Simulation summary

LDA gives trigonal GST147 (remark: without LO-TO splitting) a highest optical phonon frequency at Γ of 172 cm⁻¹.
PBEsol gives tetragonal cobalt zirconium silicide (Co$_{2}$ZrSi$_{2}$) (space group I4/mmm) (-0.75% uniaxial strain along [110]) a cell volume per atom of 13.1 Å3/atom.
r²SCAN+SOC predicts that tetragonal YLuP$_{4}$C$_{4}$ (space group P4/m) has an electronic density of states near the Fermi level (within about 0.2 eV) of 0.401 states/eV per atom.
Measurements on unstrained Zr3GeO8 (I-42m) find a volume of 10.91 Å³/atom (diffraction). LDA gives Zr3GeO8 (space group I-42m) (+1.6% biaxial strain in the (001) plane) a cell volume per atom of 10.8 Å3/atom.
In experiments on BiPO4 (P21/m), the volume is 13.44 Å³/atom (diffraction). r2SCAN gives orthorhombic bismuth orthophosphate (space group Cmcm) a cell volume per atom of 13.4 Å3/atom.
r2SCAN gives rhombohedral scandium indium aluminum oxide (Sc$_{2}$InAlO$_{6}$) (space group R3) (+1% biaxial strain in the (0001) plane) a lattice parameter along the a axis of 5.311 Å, a c-axis length of 13.75 Å, a calculated density of 4.861 g cm⁻³, a mean NN distance of 1.992 Å, a distance from scandium to the closest atom in its first coordination shell of 2.059 Å and a d$_{max}$ from Sc to its first coordination shell of 2.206 Å.
LDA gives Ba2ZrTiO6 (space group P4/mmm) (remark: doubtful: it includes the strain energy of another functional's geometry) an enthalpy of formation of -3.54 eV per atom.
PBEsol predicts that cubic intermetallic Na$_{2}$InGa (space group F$\bar{4}$3m) has an electronic density of states near the Fermi level (within about 0.2 eV) of 0.216 states/eV per atom, a Fermi-surface average of v$_{F}$ of 7.621 10⁵ m/s, a Voigt–Reuss–Hill shear modulus of 13.61 GPa, a Hill Young's modulus E$_{H}$ of 35.07 GPa, an elastic tensor component C$_{11}$ of 39.28 GPa and an elastic tensor component C$_{12}$ of 21.81 GPa.
PBEsol gives monoclinic MgSnGe$_{2}$N$_{4}$ (space group Cm) (at 5 GPa) a theoretical electronic band gap of 0.81 eV.
r²SCAN+D3(BJ) gives hexagonal B$_{6}$N$_{5}$P (space group P$\bar{6}$m2) (remark: doubtful) an enthalpy of formation of -0.63 eV per atom.
In the lab, Ge (Fd-3m) shows a volume of 22.64 Å³/atom (298 K, diffraction). PBE+D3(BJ) predicts that β-tin germanium (space group I4$_{1}$/amd) has a cell volume per atom of 18.9 Å3/atom.
rigid-ion Morse (force field) predicts that α-lithium aluminium oxide (+1% biaxial strain in the (11-20) plane) has an E$_{strained}$ − E$_{unstrained}$ of 1.786 meV atom⁻¹ and a mean in-plane stress σ$_{∥}$ (positive = tensile) of 3.538 GPa.
PBEsol predicts that Mn3FeSi4 (space group R3) (+4.5% shear strain between [1-100] and [0001]) has a magnetic moment of 0.32 μB per atom.
GFN1-xTB (tight binding) predicts that monoclinic Sn$_{3}$Ge$_{4}$Si$_{3}$ (space group Cm) has a lowest zone-centre optic mode frequency (negative when imaginary) of 32.13 cm⁻¹.
LDA gives tetragonal intermetallic TiMoAl$_{6}$ (space group P4/mmm) a density of states at the Fermi level of 0.353 states/eV per atom.
PBE predicts that tetragonal yttrium aluminum nitride (YAlN$_{2}$) (space group P4/mmm) has a lowest zone-centre optic mode frequency (negative when imaginary) of -298.1 cm⁻¹.
PBEsol predicts that monoclinic cadmium gold phosphide (CdAuP$_{3}$) (space group C2/m) (-3% biaxial strain in the (010) plane) has a density of states at the Fermi level of 0.231 states/eV per atom, an E$_{strained}$ − E$_{unstrained}$ of 12.85 meV atom⁻¹ and a mean in-plane stress σ$_{∥}$ (positive = tensile) of -3.488 GPa.
PBEsol gives cadmium gallium oxide spinel (+1% biaxial strain in the (001) plane, other dimensions held) a static ε$_{r}$ of 12.2.
PBEsol gives an ultrathin sheet of Sn$_{2}$SSe a conduction band minimum below the vacuum level of 3.42 eV.
MACE-MPA-0 (machine-learned potential) gives Al4PAs2Sb (space group Pm) (+2.4% uniaxial strain along [001], other dimensions held) an E$_{strained}$ − E$_{unstrained}$ of 5.248 meV atom⁻¹ and a uniaxial normal stress (compression negative) of 2.859 GPa.
PBEsol predicts that monoclinic cadmium manganese telluride (CdMnTe$_{2}$) (space group Cm) (+1.5% uniaxial strain along [100]) has a highest spin magnetic moment among all atomic sites of 4.016 Bohr magnetons, an E$_{strained}$ − E$_{unstrained}$ of 0.744 meV atom⁻¹ and a uniaxial normal stress (compression negative) of 0.538 GPa.
PBEsol gives trigonal Al$_{2}$GaInS$_{6}$ (space group #164) an electron effective mass of 0.43 mₑ.
PBE predicts that orthorhombic chromium manganese selenide (CrMnSe$_{2}$) (space group Imm2) (on the lattice of CrMnTe2) has a magnetic moment of 2.12 μB per atom.
PBE gives CrMnTe2 (space group Imm2) an enthalpy of formation of -0.07 eV per atom.
PBE predicts that RhCoAl2 (space group P4/mmm) has a Debye temperature from elastic constants of 525.8 K.
PET-OMat-S (machine-learned potential) predicts that WZr7N8 (space group P-3m1) has a lowest zone-centre optic mode frequency (negative when imaginary) of 81.59 cm⁻¹.
HSE03 predicts that tetragonal LuCrAsS (space group P4/nmm) has a theoretical electronic band gap of 0.00 eV.
PBEsol predicts that trigonal Ga$_{3}$AlN$_{3}$P (space group P3m1) (+6.75% shear strain between [0001] and [1-100]) has a mean NN distance of 1.977 Å, a distance from nitrogen to the closest atom in its first coordination shell of 1.888 Å and a d$_{max}$ from N to its first coordination shell of 2.024 Å.
PBEsol gives trigonal Ta$_{3}$Nb$_{3}$CN$_{2}$ (space group P3m1) (-1.5% biaxial strain in the (0001) plane) an ε$_{zz}$ (z normal to the (0001) plane) of 1.295 %.
PBEsol gives K2TaBiO6 (space group Fm-3m) a bulk elastic modulus of 152 GPa.
PBEsol gives orthorhombic magnesium zinc oxide (MgZnO$_{2}$) (space group Pmn2$_{1}$) a lattice parameter along the a axis of 3.269 Å, a unit cell dimension b of 5.607 Å, a c-axis length of 5.175 Å, a calculated density of 4.260 g cm⁻³, a mean NN distance of 1.970 Å and a distance from zinc to the closest atom in its first coordination shell of 1.972 Å.
PBE predicts that hexagonal dimanganese phosphide (space group P$\bar{6}$2m) has a magnetic moment of 1.16 μB per atom.